triclinic C₁₀H₉ClN₂O [P1̄, #2] was studied in r²SCAN+rVV10, where its effective mass of electrons at an angle of 7° to [11̄0] equals 1.7 m₀, its effective mass of electrons at an angle of 6° to [110] equals 3.8 m₀ and its electron effective mass at 3° from c* equals 15 m₀.
Within r²SCAN + spin-orbit coupling, SrGeO3 [R-3] is found to have a r2SCAN gap with SOC of 4.26 eV. Experimentally, SrGeO3 (cubic perovskite, Pm-3m) has a band gap of 2.7 eV.
Within r²SCAN + spin-orbit coupling, cubic Cr₄ZnCuSe₈ [F4̄3m, #216] is found to have a magnetization due to electron spin of 0.46 T.
Ta5Rh [P4/mmm] was studied in r²SCAN, where its incompressibility equals 221 GPa.
Within HSE06, hexagonal Pu₃Br₃F₅ [P6̄2m, #189] is found to have a calculated energy gap of 0.0 eV.
Within r²SCAN, orthorhombic InPt₃Mg₂Y₃ [Amm2, #38] is found to have a size of the In NMR quadrupolar coupling CQ of 63.5 MHz and a highest NQR transition frequency for In of 10.5 MHz.
monoclinic Rh₅Co [P2/m, #10] was studied in r²SCAN, where its Vzz(Co) equals -3.46 ×10²¹ V/m², its Co quadrupolar asymmetry parameter ηQ equals 0.39, its size of the Co NMR quadrupolar coupling CQ equals 35.2 MHz and its highest NQR transition frequency for Co equals 7.42 MHz.
Within r²SCAN+rVV10, Y8SiBi3Te4 [R-3m] is found to have an interband imaginary permittivity ε″ at 0.5 eV of 1.7, an interband imaginary permittivity ε″ at 0.75 eV of 2.0, an interband imaginary permittivity ε″ at 1 eV of 1.5, an interband imaginary permittivity ε″ at 1.25 eV of 2.3, an interband imaginary permittivity ε″ at 1.5 eV of 5.1 and an interband imaginary permittivity ε″ at 2 eV of 9.0.
monoclinic AmSbO₄ [P2₁/c, #14] was studied in r²SCAN, where its energy above the ground-state hull equals 0.0 meV per atom, its cohesive energy (E_coh) equals 5.05 eV/atom, its theoretical density equals 8.99 g/cm3 and its SOC-corrected formation energy equals -2.361 eV/atom.
Within r²SCAN + spin-orbit coupling, monoclinic C₅H₇Cl₃N₂O [P2₁/c, #14] is found to have a hole-band spin splitting of 0.00 meV, a linear-in-k valence-band spin-splitting parameter of 0.00 eV Å, a spin-orbit-induced spin splitting in the conduction band of 0.00 meV and a coefficient α of the linear-in-k spin splitting in the conduction band of 0.00 eV Å.
Within r²SCAN+U, rhombohedral NpNa₃Cl₆ [R3̄, #148] is found to have an energy above the ground-state hull of 39 meV per atom and a theoretical density of 3.09 g/cm3.
orthorhombic ZrInMnSe₃ [Cmcm, #63] was studied in r²SCAN, where its incompressibility equals 33 GPa.
Within r²SCAN, monoclinic CdAc₂K₃O₆ [C2/m, #12] is found to have a minimum cadmium–oxygen bond distance d_min of 2.31 angstrom, a minimum actinium–oxygen bond distance d_min of 2.42 angstrom and a minimum potassium–oxygen bond distance d_min of 2.75 angstrom.
Within r²SCAN, orthorhombic TlVO₉S₂ [P2₁2₁2₁, #19] is found to have an average Bader charge of Tl of 0.91 e, an average Bader charge of V of 2.35 e, an average Bader charge of S of 4.07 e and an average Bader charge of O of -1.27 e.
C14H12N2NiO2 [P21/c] was studied in r²SCAN+rVV10, where its mean atomic volume equals 9 Å³/atom.
The 193Ir Mössbauer parameters of tetragonal Ir₃Ni₅ [P4/mmm, #123] was studied in r²SCAN, where its average Mössbauer isomer shift (IS) referenced to iridium metal equals 0.34 mm/s.
monoclinic HfPdTe₂ [P2₁/c, #14] was studied in r²SCAN+rVV10, where its minimum palladium–tellurium bond distance d_min equals 2.67 angstrom and its minimum palladium–hafnium bond distance d_min equals 2.79 angstrom.
La5GaSe8 [I-4] was studied in r²SCAN+rVV10, where its average volume of lanthanum atoms by Bader partitioning equals 21.4 Å^3, its average volume of gallium atoms by Bader partitioning equals 21.2 Å^3 and its average volume of selenium atoms by Bader partitioning equals 30.5 Å^3.
Within r²SCAN, Ca6Al7O16F [I-42d] is found to have a ΔEf of -3.4 eV/atom.
Within r²SCAN, monoclinic IrNbTi₄ [C2/m, #12] is found to have a C44 of 66.2 GPa, a C55 of 55.1 GPa, a C66 of 62.5 GPa, a C15 of 3.6 GPa, a C25 of 1.9 GPa and a C35 of -3.1 GPa.
Within r²SCAN+rVV10 shifted to the HSE06 gap, monoclinic C₄H₁₂Br₄PtS₂ [P2₁/c, #14] is found to have a direct optical absorption onset E_onset at 1 μm⁻¹ of 2.94 eV, a calculated excess of the optical onset over the energy gap of 0.15 eV, a direct optical absorption onset E_onset at 10 μm⁻¹ of 3.08 eV, a direct optical absorption coefficient α at λ = 589 nm of 0.00 per μm and a theoretical maximum power conversion efficiency of a 0.5 μm thick solar cell from direct absorption of 5.1 %.
Within r²SCAN, monoclinic MoInO₄F [C2/m, #12] is found to have an energy separation ΔE to the next valence band of 0.02 eV.
tetragonal Al₄ZnCu [I4₁/amd, #141] was studied in r²SCAN, where its Drude plasma energy ħΩ_p equals 6.47 eV, its Fermi velocity vF (rms) equals 10.2 ×10⁵ m/s, its λ × ρ0 equals 13.2 ×10⁻¹⁶ Ω m², its minimum plasma frequency equals 6.45 eV, its largest intraband plasma frequency equals 6.48 eV and its resistivity × MFP along the best axis equals 12.7 ×10⁻¹⁶ Ω m².
Within r²SCAN, tetragonal BiNi₄La₂Sb₃ [P4̄m2, #115] is found to have an average volume of lanthanum atoms by Bader partitioning of 22.5 Å^3, an average volume of nickel atoms by Bader partitioning of 15.5 Å^3, an average volume of bismuth atoms by Bader partitioning of 24.7 Å^3 and an average volume of antimony atoms by Bader partitioning of 25.1 Å^3.
triclinic C₉H₁₀ClNO₃S [P1̄, #2] was studied in r²SCAN+rVV10, where its Vzz(N) equals -8.38 ×10²¹ V/m², its N quadrupolar asymmetry parameter ηQ equals 0.39, its size of the N NMR quadrupolar coupling CQ equals 4.14 MHz, its highest NQR transition frequency for N equals 3.51 MHz, its Vzz(S) equals 6.73 ×10²¹ V/m² and its S quadrupolar asymmetry parameter ηQ equals 0.29.
monoclinic Cd₃NaKO₄ [Cm, #8] was studied in r²SCAN, where its mean atomic volume equals 17 Å³/atom.
triclinic FeNi₃La₄O₁₂ [P1̄, #2] was studied in r²SCAN+U, where its minimum iron–oxygen bond distance d_min equals 1.94 angstrom, its minimum nickel–oxygen bond distance d_min equals 1.95 angstrom and its minimum lanthanum–oxygen bond distance d_min equals 2.42 angstrom.
Within HSE06, CaMg30NiO32 [P4/mmm] is found to have a maximum absolute site-projected moment within Ni spheres of 1.69 μB.
Within r²SCAN, tetragonal AlIr₂Mg [P4/mmm, #123] is found to have an average volume of magnesium atoms by Bader partitioning of 4.5 Å^3, an average volume of iridium atoms by Bader partitioning of 23.2 Å^3 and an average volume of aluminum atoms by Bader partitioning of 4.7 Å^3.
Within r²SCAN+rVV10, triclinic C₁₂H₁₄N₄O₆ [P1̄, #2] is found to have a number of electrons in occupied 2p states per C atom of 2.4, a normalized first moment of the occupied C 2p projected density of states about the VBM of -5.83 eV, a number of electrons in occupied 1s states per H atom of 0.6, a normalized first moment of the occupied H 1s projected density of states about the VBM of -5.98 eV, a number of electrons in occupied 2p states per O atom of 4.6 and a normalized first moment of the occupied O 2p projected density of states about the VBM of -4.07 eV.
orthorhombic La₄SbS₃ [Pmmm, #47] was studied in r²SCAN+rVV10, where its average volume of lanthanum atoms by Bader partitioning equals 23.3 Å^3, its average volume of antimony atoms by Bader partitioning equals 39.6 Å^3 and its average volume of sulfur atoms by Bader partitioning equals 29.7 Å^3.
Within r²SCAN, tetragonal Ga₅CuMg₄ [I4, #79] is found to have a C16 of 8.0 GPa.